Computed values

Formula & Symmetry & Case & measured & Theory & Result \\
\hline
NiCaN & P4$_2$/mmc, No. 131 & Cu replacing Ni (CuNi), substituted fraction x = 1/8 & - & r2SCAN+rVV10 & electronic density of states near the Fermi level (within about 0.4 eV) 0.386 states/eV per atom; spin polarization around the Fermi energy -15.32 %; maximum atom-resolved spin moment 0.797 μ_B \\
Si6C & R3m & S substituting for C (site 1 of 2), 1 in 8 & - & PBEsol & electronic density of states near the Fermi level (within about 0.4 eV) 0.086 states/eV per atom \\
W4MoGe5Si5 & P1 & Bi substituting for Ge (next to 2 Ge, 3 Si and 5 W), 1 in 10 & - & vdW-DF3-opt1 & electronic density of states near the Fermi level (within about 0.4 eV) 0.213 states/eV per atom \\
SnPtPd & P31m, No. 157 & neutral C interstitial (C$_{\mathrm{i}}$), 27 atoms/cell & - & r2SCAN & electronic density of states near the Fermi level (within about 0.4 eV) 0.259 states/eV per atom \\
Fe4Co7Pt3 & P4mm & - & - & AM05 & electronic density of states near the Fermi level (within about 0.4 eV) 0.965 states/eV per atom; spin polarization around the Fermi energy -52.79 %; maximum atom-resolved spin moment 2.669 μ_B \\
Ti$_4$BN$_2$ & Cmcm, No. 63 & As replacing N (AsN), substituted fraction x = 1/12 & - & PBEsol & electronic density of states near the Fermi level (within about 0.4 eV) 0.498 states/eV per atom \\
PrBi2O4I & P4/mmm & - & - & BEEF-vdW & electronic density of states near the Fermi level (within about 0.4 eV) 0.472 states/eV per atom; spin polarization around the Fermi energy 96.16 %; maximum atom-resolved spin moment 1.847 μ_B \\
Y2PtAl6Ge4 & R-3m & As substituting for Ge (7-fold site), 1 in 16 & - & BEEF-vdW & electronic density of states near the Fermi level (within about 0.4 eV) 0.260 states/eV per atom \\
ZnNb$_4$Si & P4/mcc, No. 124 & neutral Zn-on-Si antisite (ZnSi), 24 atoms/cell & - & PBEsol & electronic density of states near the Fermi level (within about 0.4 eV) 0.706 states/eV per atom \\
CoCsCl$_3$ & P6$_3$/mmc, No. 194 & - & ordered moment 3.11 μB (single crystal, for Co, neutron diffraction) & r2SCAN & electronic density of states near the Fermi level (within about 0.4 eV) 0.083 states/eV per atom; spin polarization around the Fermi energy -98.42 %; maximum atom-resolved spin moment 2.620 μ_B \\
IrO2 & Pa-3 & As substituting for O, 1 in 16 & - & r2SCAN+D3(BJ)-ATM & electronic density of states near the Fermi level (within about 0.4 eV) 0.586 states/eV per atom \\
AuPd$_9$Ta$_2$ & P4/mmm, No. 123 & neutral Pd-on-Ta antisite (PdTa), 24 atoms/cell & - & OFR2 & electronic density of states near the Fermi level (within about 0.4 eV) 0.704 states/eV per atom \\